[PBEsol] PbNiBiF (space group P4/nmm), +1.5% uniaxial strain along [001], other dimensions held (remark: doubtful: the k-mesh, or the interpolation on it, may be too coarse): DOS within ~0.2 eV of EF = 0.629 states/eV per atom
[HSE06] Yb₄Sb₂O (space group I4/mmm): average volume per atom = 24.7 Å3/atom
[PBEsol] Tl₂CuAuI₆ (space group I4/mmm): ΔEf = -0.42 eV/atom
[HSE06] NbSn₄S₈Se₂ (space group P3m1), +3% shear strain between [11-20] and [0001]: DOS within ~0.4 eV of EF = 0.113 states/eV per atom
[PBEsol] CrCu₂ZnN (space group P4/mmm), -4.5% biaxial strain in the (001) plane, other dimensions held: average nearest-neighbor distance = 2.009 angstrom, minimum distance from Cr to its nearest neighbors = 1.874 angstrom, longest Cr–neighbour distance in the first coordination sphere = 1.874 angstrom
[rSCAN] CdSc₂Zr (space group P4/mmm), +2.25% biaxial strain in the (001) plane: DOS within ~0.2 eV of EF = 0.914 states/eV per atom, mean Fermi velocity ⟨vF⟩ = 2.535 10⁵ m/s
[r2SCAN+D3(BJ)] C₂₆H₁₂Br₄FeO₂S₁₂ (space group C2/c), -2% biaxial strain in the (001) plane: DOS within ~0.4 eV of EF = 0.103 states/eV per atom, spin polarization ratio near the Fermi energy = -32.30 %, largest on-site spin moment = 3.839 Bohr magnetons
[HSE06] HfNb3O8 (space group R-3m), +1% biaxial strain in the (0001) plane: DOS within ~0.4 eV of EF = 0.422 states/eV per atom
[r2SCAN] MgCa (space group Pm-3m): DOS within ~0.2 eV of EF = 0.834 states/eV per atom, isotropic shear modulus μ (Hill approximation) = 16.43 GPa, VRH-averaged elastic modulus E = 40.83 GPa, second-order elastic constant C11 = 36.06 GPa, second-order elastic constant C12 = 21.58 GPa, second-order elastic constant C44 = 28.18 GPa
[LDA] RuMn (space group P4/mmm): DOS within ~0.4 eV of EF = 1.240 states/eV per atom, largest on-site spin moment = 1.055 Bohr magnetons
[MGGAC] ZrPd₅Ag₂ (space group I4/mmm): DOS within ~0.2 eV of EF = 0.347 states/eV per atom
[PBEsol] ZnNi5 (space group Cmmm), on the lattice of MgNi5: DOS within ~0.2 eV of EF = 1.324 states/eV per atom, spin polarization ratio near the Fermi energy = -61.80 %, largest on-site spin moment = 0.438 Bohr magnetons, E_MAE (easy axis > 0) = -0.012 meV per atom, magnetocrystalline anisotropy constant K (K > 0 for an easy axis) = -0.179 MJ/m³, orbital magnetic moment of the most magnetic element = 0.033 Bohr magnetons
[PBEsol] La₂PtAs₂ (space group P6₃/mmc), +1.5% biaxial strain in the (0001) plane: average volume per atom = 25.0 Å3/atom
[HSE06] CeP₅ (space group P2₁/m): calculated VBM–CBM gap = 0.00 eV
[r2SCAN+D3(BJ)] YHCl₂ (space group P6₃/mmc), -0.5% uniaxial strain along [1-100]: reciprocal of the direction-averaged inverse hole effective mass = 2.026 m0, E_strained − E_unstrained = 0.170 meV per atom, uniaxial tensile stress (negative in compression) = -0.555 GPa
[MACE-MPA-0 (machine-learned potential)] ScPb₂NbO₆ (space group Amm2): average volume per atom = 14.5 Å3/atom
[PBEsol] V₅S₈ (space group C2/m), +0.5% biaxial strain in the (100) plane: total magnetic moment per atom = 0.12 μB/atom
[rVV10] NiTa2Cl12 (space group P-1), -1.2% uniaxial strain along [100] (remark: doubtful): me* = 4.13 m0
[PBEsol+DMFT] Cr₆CoRh (space group P4̄m2): max. long-lived d moment (PM state) = 0.525 Bohr magnetons, largest instantaneous d-shell magnetic moment = 2.085 Bohr magnetons, mass enhancement m*/m = 1.487
[HSEsol] Al₂InGa₅As₇Sb (space group Pm), -0.5% uniaxial strain along [001]: calculated smallest direct gap = 0.375 eV
[r2SCAN] KBaHgSb (space group P4̄3m): second-order elastic constant C44 = 15.79 GPa, VRH Poisson's ratio = 0.219, isotropic aggregate VP = 2.670 km/s, transverse sound velocity vt of the polycrystalline aggregate = 1.602 km/s, θD^el = 159.1 K
[LDA] ReWSe₄ (space group P3̄m1): DOS within ~0.4 eV of EF = 0.548 states/eV per atom
[LDA] Sc₃Cu₂Ag₃ (space group P6̄2m): DOS within ~0.2 eV of EF = 0.600 states/eV per atom
[r2SCAN] NbCr5 (space group Cmmm): calculated VBM–CBM gap = 0.00 eV
[vdW-DF3-opt2] Cu₄Al (space group P2₁3): average volume per atom = 12.2 Å3/atom
[PET-OMat-S (machine-learned potential)] Ba₂ZnWO₆ (space group Fm3̄m): average volume per atom = 14.1 Å3/atom; vs measured: volume 13.37 Å³/atom (diffraction)
[r2SCAN] Zr₃NiGe₂Si₂ (space group Pmm2): ΔEf = -0.50 eV/atom
[HSE06+D3] C₁₀H₆In₂F₄N₄ (space group C2/m): calculated VBM–CBM gap = 4.44 eV
[HSE06+D3] C14H8S2 (space group P21/c), at 2 GPa: longest S–neighbour distance in the first coordination sphere = 1.712 angstrom, dilatation ΔV/V = -12.26 %
[r2SCAN] Ti2W3Ni (space group C2), at 6 GPa: longest Ti–neighbour distance in the first coordination sphere = 2.997 angstrom, dilatation ΔV/V = -2.660 %
[HSE06] BaVSSe₂ (space group Amm2), no spin (remark: doubtful): calculated VBM–CBM gap = 0.65 eV
[r2SCAN] Pt₂PdTeSe₅ (space group Cm) (remark: doubtful: it relaxed to a cell whose proportions differ from the given one's by over 8%): compression modulus = 39 GPa